Computed values

M'-YTaO4, -1.5% biaxial strain in the (010) plane by r2SCAN meta-GGA => volume 12.1 Å³/atom [measured: unstrained YTaO4 (P2/c): volume 12.22 Å³/atom (diffraction)]
CoSn2 (space group Fm-3m, cubic), +1% biaxial strain in the (001) plane by SCAN+rVV10 => volume 19.2 Å³/atom [measured: unstrained CoSn2 (I4/mcm): volume 18.42 Å³/atom (diffraction)]
hexagonal HgO, +4.5% biaxial strain in the (11-20) plane, other dimensions held by r²SCAN+D3(BJ) (remark: doubtful) => mean distance to the nearest neighbour 2.024 Å, shortest distance from Hg to its first shell of neighbours 2.023 Å, longest distance from Hg to its first shell of neighbours 2.024 Å
TaNb2Mo3 (space group Amm2, orthorhombic) by DFT (PBEsol) (remark: without LO-TO splitting) => highest zone-center phonon 253 cm-1
VZn (space group P21/m, monoclinic), on the lattice of VCu by HSE06 hybrid DFT => theoretical band gap 0.00 eV
Pb4GeTe5 (space group I4/mmm, tetragonal) by MACE-MPA-0 (machine-learned potential) (remark: without LO-TO splitting) => highest zone-center phonon 143 cm-1
Hf3Au (space group Pm-3n, cubic) by DFT (PBEsol) => density of states within about 0.4 eV of the Fermi level 0.948 states/eV per atom, highest zone-centre vibration of the computed cell 211.7 cm⁻¹
Ba4RhAsBrCl (space group P2/m, monoclinic), +1% uniaxial strain along [010] by r2SCAN meta-GGA (remark: doubtful) => mean electronic relative permittivity 6.399, long-wavelength refractive index (mean over directions) 2.530
NaPt2Se3 (space group R-3m, rhombohedral) by r²SCAN0 => theoretical band gap 2.22 eV
Mn3MoS8 (space group R-3m, rhombohedral) by r²SCAN+rVV10 => formation energy -0.82 eV/atom
Mg2Cd3SSe4 (space group R3m), +1.5% biaxial strain in the (0001) plane, other dimensions held by r2SCAN meta-GGA => static dielectric constant 8.7
Cu2ZrS3 (space group C2/m, monoclinic) by r2SCAN meta-GGA => lowest optical phonon at the zone centre (negative if imaginary) -38.00 cm⁻¹
V3W2 (space group R-3m, rhombohedral) by r2SCAN meta-GGA => density 12.12 g/cm³, mean distance to the nearest neighbour 2.625 Å, lattice constant a 4.284 Å, lattice constant c 13.46 Å, mean distance from the V site to its 14 nearest neighbours 2.822 Å
AgZn2AlSe4 (space group I-42m, tetragonal) by r2SCAN meta-GGA => electron effective mass 0.14 m_e
CrHfAs2 (space group P-3m1) by PET-OMat-S (machine-learned potential) => formation energy -0.57 eV/atom
Ti2NbAl2 (space group Amm2, orthorhombic) by r2SCAN meta-GGA => density of states within about 0.2 eV of the Fermi level 0.802 states/eV per atom, Drude plasma energy (mean over directions) 3.108 eV, resistivity times mean free path, ρλ (mean over directions) 15.19 10⁻¹⁶ Ω m²
VNbAs2P2 (space group Cm, monoclinic), on the lattice of TaNbAs2P2 by r2SCAN meta-GGA => mean distance to the nearest neighbour 2.530 Å, mean distance from the V site to its 11 nearest neighbours 2.782 Å
SrAgGaN (space group P4/nmm, tetragonal) by r2SCAN meta-GGA => density of states within about 0.2 eV of the Fermi level 0.250 states/eV per atom
AlGa2PAs2 (space group I-4m2) by SevenNet-l3i5 (machine-learned potential) => formation energy -0.43 eV/atom
MnAu5 (space group P-62m, hexagonal), +2.25% shear strain between [0001] and [1-100] by HSE06 hybrid DFT => density of states within about 0.2 eV of the Fermi level 0.262 states/eV per atom, spin polarisation near the Fermi level -12.01 %, largest spin moment on one atom 4.613 μB, energy relative to the unstrained cell 0.586 meV/atom, shear stress 0.463 GPa
La3Al4Ge2 (space group P-62m, hexagonal) by DFT (PBEsol) => density of states within about 0.2 eV of the Fermi level 0.368 states/eV per atom, shear modulus (Hill average) 41.51 GPa, Young's modulus (Hill average) 104.8 GPa, elastic constant C11 108.3 GPa, elastic constant C12 50.79 GPa, elastic constant C13 54.56 GPa
TiMo7 (space group P4/mmm), -3% biaxial strain in the (001) plane, other dimensions held by DFT (PBEsol) => density of states within about 0.2 eV of the Fermi level 0.478 states/eV per atom, energy relative to the unstrained cell 57.44 meV/atom, mean in-plane stress, positive in tension -21.61 GPa
Hf2ZrS4Te2 (space group P3m1, trigonal), at 4 GPa by r²SCAN+D3(BJ) => density of states within about 0.2 eV of the Fermi level 0.221 states/eV per atom
Ag3AsSe4 (space group P-43m, cubic) by DFT-LDA => density of states within about 0.2 eV of the Fermi level 0.463 states/eV per atom